Calculated properties

DFT-HSE06 predicts that nitrosyl hexafluorophosphate in P-1, #2 has a theoretical Eg of 4.83 eV. r2SCANh predicts that Sc2WO6 in P2/c, #13 has a theoretical direct band gap of 4.51 eV and a ρ_calc of 6.31 g/cc. Boltzmann equation in PET-MAD, on a structure that the potential relaxed and DFT didn't gives CsZnIn2P3 in Ama2, #40 (temperature: 300) an orientationally averaged κph at T = 300 K from the BTE with MLIP force constants of 5.14 W/m·K, a largest principal value of the lattice thermal conductivity tensor at 300 K (machine learning interatomic potential, phonon BTE) of 6.07 W/m·K, a smallest principal value of the MLIP-based BTE lattice thermal conductivity tensor at 300 K of 4.54 W/m·K, a κL,max/κL,min at 300 K (MLIP, BTE) of 1.34, an isotopically pure mean κL at 300 K (MLIP, BTE) of 5.17 W/m·K and a mode-averaged relative phonon linewidth ⟨Γ/ω⟩ (MLFF + BTE, 300 K) of 1.35 %. G₀W₀@r2SCAN gives GaAl3N4 in R3m, #160 (start: r²SCAN) a minimum direct band gap Eg (G0W0 on r2SCAN) of 4.99 eV and a difference between the direct and fundamental band gaps (G0W0 from r2SCAN) of 0.20 eV. When Al0.75Ga0.25N (alloy, wurtzite, P63mc) is measured, the band gap is 5.25 eV (film, 300 K, deep-UV photoluminescence). DFT-r2SCAN gives LiPd2Be15 in R-3m, #166 an E_form of -0.18 eV/atom. r2SCAN+rVV10 gives Li2BeSnTe4 in I-4 (species: H2O O2) an energy released on H2O uptake of 2.63 eV per molecule, a first-step H2O uptake by mass of 2.8 %, an energy released on O2 uptake of 10.25 eV per molecule and a first-step O2 uptake by mass of 2.5 %. r2SCAN+rVV10 gives the (110) surface of V2O5 in C2 (remark: perhaps lowered by a distortion) a surface energy γ of 0.70 J m⁻². r2SCAN+rVV10 predicts that Na3Cu3SeS2 in Pmmn, #59 has a mean atomic volume of 17.0 A^3/atom. r2SCAN+rVV10 gives the (20-21) surface of CaZnSnP2 in P63mc, #186 (remark: may be polar) a surface energy γ of 0.93 J m⁻². r2SCAN+U gives Be3FeO4 in P-43m, #215 a mean atomic volume of 8.2 A^3/atom. DFT-r2SCAN gives Al2MoN4 in I-42d, #122 a shear modulus μ of 78 GPa and an E of 206 GPa. DFT-r2SCAN gives aluminium antimonate in Cmmm, #65 a Debye-averaged speed of sound of 5.25 km s⁻¹, a maximum speed of sound in any direction of 10.22 km s⁻¹, a minimum acoustic velocity v_min over all propagation directions of 3.45 km s⁻¹, a polycrystalline specific acoustic impedance ρv_L of 48.4 MRayl and a Cahill–Watson–Pohl κL,min at T = 300 K of 1.53 W/m·K. DFT-r2SCAN predicts that WMn2 in P63/mmc, #194 has a magnetic moment per atom of 0.00 μB per atom. DFT-r2SCAN predicts that SmHgW2O8 in P-1 has a shear modulus μ of 25 GPa and an E of 63 GPa. DFT-HSE06 gives Cd2Au2O7 in Fd-3m, #227 a theoretical Eg of 1.33 eV. r2SCANh predicts that In2AlP3 in P3m1, #156 has a theoretical direct band gap of 2.20 eV, a theoretical band gap with SOC of 2.17 eV, a ρ_calc of 4.07 g/cc and a signed distance to the hull of all other phases (positive above) of 28 meV atom⁻¹. AMSET without the carriers' screening of phonons (r2SCAN's bands fitted to HSE06's, with spin-orbit coupling) gives CuAu2TaTe4 in P-42c, #112 an n-type carrier mobility at 600 K computed with AMSET of 18 cm²/(V s), a maximum n-type power factor at 600 K (AMSET) of 11.0 μW/(cm K²), an n-type Seebeck coefficient S (10¹⁹ cm⁻³, 600 K, AMSET) of -441 μV/K, a peak n-type ZT at 600 K with an assumed lattice thermal conductivity of 0.49, an AMSET electron mobility along the second-best axis at 600 K of 21 cm²/(V s) and a 1/τ_POP (electrons, pure crystal, 600 K) of 51.1 per ps. r2SCAN+U+rVV10 gives Cu(BF4)F in Pnma, #62 a magnetic moment per atom of 0.00 μB per atom. DFT-HSE06 predicts that aluminium antimonide in Pbam, #55 has a theoretical Eg of 1.56 eV. In the lab, AlSb (sphalerite, F-43m) shows a band gap of 1.6 eV (298 K). r2SCAN+rVV10 predicts that Au2Sn in P-3m1, #164 has an E_form of -0.04 eV/atom. rev-vdW-DF2 predicts that ZrMoTe2S2 in P-3m1, #164 has a magnetic moment per atom of 0.00 μB per atom. DFT-r2SCAN gives ScIr2Al in Fm-3m, #225 a shear modulus μ of 121 GPa and an E of 305 GPa. r2SCAN+rVV10, for the best-conducting or the mean polarisation predicts that zirconium mononitride in P63/mmc, #194 (remark: above a zero of ε1 at 2.47 eV that is too damped to count) has a lowest plasmon energy for the electric field along the most conductive direction or averaged over directions of 14.22 eV. DFT-r2SCAN gives Cs2NaAs3O9 in P213, #198 (temperature: 300) a κL,c(300 K) from DFT (r2SCAN) + phonon BTE of 0.38 W/m·K. rev-vdW-DF2 gives LiMg2SbP in P3m1, #156 a magnetic moment per atom of 0.00 μB per atom. DFT-HSE06 gives caesium magnesium fluoride in P63/mmc, #194 a magnetic moment per atom of 0.00 μB per atom. r2SCAN, from the Fermi surface predicts that CoGaSn in F-43m, #216 has an average unscreened plasma frequency of 6.42 eV. DFT-r2SCAN predicts that the (110) surface of LaSiAsP2 in Pna21, #33 has a surface energy γ of 0.63 J m⁻². r2SCAN+rVV10 gives ScIr3B in Pm-3m, #221 a signed distance to the hull of all other phases (positive above) of 98 meV atom⁻¹. r2SCAN+rVV10 predicts that Mg4Pd4GeSb3 in P-43m has a magnetic moment per atom of 0.00 μB per atom. DFT-r2SCAN predicts that TiV2Pt6 in Immm has a largest local moment of 1.15 Bohr magnetons, a μ0M of 0.00 T, a magnitude of the spin polarization at the Fermi level of 0.00 % and an energy change from FM to the most stable non-FM ordering of -49 meV per magnetic atom. DFT-r2SCAN predicts that Sc3B4S in R-3m, #166 has a magnetic moment per atom of 0.00 μB per atom.